PBEsol+D3 predicts that a sheet of GeP (space group R3m) (4 layers) (remark: doubtful: the gap is so narrow that the bands may be crossed or inverted) has a calculated smallest valence-to-conduction band gap at the same k-point of 1.210 eV. Experimentally, bulk GeP (C2/m) has a band gap of 0.9 eV. HSE06 predicts that a CsBiSTe(11-20) slab (space group R3m) (8.7 Å thick film) has a calculated smallest valence-to-conduction band gap at the same k-point of 2.427 eV. mTASK predicts that Rb2KRhCl6 (space group P-3m1) has a calculated smallest valence-to-conduction band gap at the same k-point of 2.667 eV. SCAN+rVV10 gives Sr2CN2F2 (space group P-3m1) a calculated smallest valence-to-conduction band gap at the same k-point of 3.892 eV. rVV10 gives AlPSe3 (space group R3) a calculated smallest valence-to-conduction band gap at the same k-point of 0.945 eV. HSE06 gives the (010) surface of Sc4S5Se (space group C2/m) (5.5 Å film) a calculated smallest valence-to-conduction band gap at the same k-point of 1.514 eV. HSEsol gives ordered WSe0.5Te1.5 (space group Cm) a calculated smallest valence-to-conduction band gap at the same k-point of 1.401 eV. HSEsol predicts that SrPO3F (space group P21/c) has a calculated smallest valence-to-conduction band gap at the same k-point of 7.338 eV. HSE06 predicts that a (100)-oriented film of SrTiN2 (~10 Å thick, outermost Ti replaced by Hf) has a calculated smallest valence-to-conduction band gap at the same k-point of 2.117 eV. HSE12s gives the (010) surface of AgCdInSe3 (space group Cm) (4.3 Å film) a calculated smallest valence-to-conduction band gap at the same k-point of 2.436 eV. rVV10 predicts that a freestanding sheet of TiGeTe6 (space group C2/m) (2-layer slab) has a calculated smallest valence-to-conduction band gap at the same k-point of 0.319 eV. r²SCAN gives a Ra2TeF2(100) slab (space group I4/mmm) (8.9 Å thick film) a calculated smallest valence-to-conduction band gap at the same k-point of 0.776 eV. sX-LDA predicts that Pb3S2Se (space group C2/c) has a calculated smallest valence-to-conduction band gap at the same k-point of 0.536 eV. r2SCAN+D3(BJ) gives the (010) surface of MgLa2ZrO6 (space group P21/c) (8.6 Å film) a calculated smallest valence-to-conduction band gap at the same k-point of 3.965 eV. HSE06 predicts that Ca2HfPbO6 (space group P21/c) has a calculated smallest valence-to-conduction band gap at the same k-point of 4.319 eV. N12 predicts that the (010) surface of CsRbAu2 (space group Amm2) (12.3 Å film) (remark: doubtful: the gap is so narrow that the bands may be crossed or inverted) has a calculated smallest valence-to-conduction band gap at the same k-point of 0.018 eV. PBEsol predicts that a TlBr(10-10) slab (space group P63/mmc) (11.6 Å thick film) has a calculated smallest valence-to-conduction band gap at the same k-point of 2.210 eV. As measured, bulk TlBr (Pm-3m) has a smallest direct gap of 3.02 eV. HISS predicts that the (100) surface of NaCd2InS4 (space group I-42m) (9.0 Å film) has a calculated smallest valence-to-conduction band gap at the same k-point of 2.871 eV. HSE06+D3 gives a freestanding sheet of TiSn3S7Se (space group Pm) (2-layer slab) a calculated smallest valence-to-conduction band gap at the same k-point of 1.528 eV. PBEsol gives a KBr2(010) slab (space group C2/m) (9.8 Å thick film) a calculated smallest valence-to-conduction band gap at the same k-point of 2.154 eV. HSEsol gives InSbGeTe4 (space group R3m) a calculated smallest valence-to-conduction band gap at the same k-point of 0.991 eV. HSE06 gives MgPdF4 (space group Cmmm) (remark: doubtful) a calculated smallest valence-to-conduction band gap at the same k-point of 1.018 eV. HSEsol predicts that Ba2GeO4 (space group I4/mmm) has a calculated smallest valence-to-conduction band gap at the same k-point of 4.543 eV. HSE06 predicts that an ordered SrS0.2Se0.8(100) slab (space group I4/mmm) (4.4 Å thick film) has a calculated smallest valence-to-conduction band gap at the same k-point of 3.193 eV. r²SCAN predicts that the (001) surface of RhBiSe (space group P213) (12.6 Å film) has a calculated smallest valence-to-conduction band gap at the same k-point of 0.294 eV. HISS gives a K2SbBr5(100) slab (space group C2) (11.8 Å thick film) a calculated smallest valence-to-conduction band gap at the same k-point of 3.368 eV. HSE06 predicts that CaSn2S3 (space group I4/mmm) has a calculated smallest valence-to-conduction band gap at the same k-point of 0.578 eV and a directional harmonic mean hole mass ⟨1/mh*⟩⁻¹ of 0.104 m₀. r²SCAN gives a (001)-oriented film of BiF2Cl (thickness t ≈ 14 Å (ordered-cell indices), H substitution at the outermost F sites) a calculated smallest valence-to-conduction band gap at the same k-point of 2.873 eV. r2SCAN+rVV10 gives CdHg2S3 (space group Imm2) a calculated smallest valence-to-conduction band gap at the same k-point of 0.317 eV. HSE06 gives a SrRuSb2(100) slab (space group P4/nmm) (4.4 Å thick film) a calculated smallest valence-to-conduction band gap at the same k-point of 1.006 eV. HISS+SOC gives an ordered In0.75Al0.25As0.5Sb0.5(11-20) slab (space group P3m1) (6.6 Å thick film) a calculated smallest valence-to-conduction band gap at the same k-point of 1.431 eV. r²SCAN gives an In5GaAs2Sb4(100) slab (space group C2) (13.4 Å thick film) a calculated smallest valence-to-conduction band gap at the same k-point of 0.452 eV.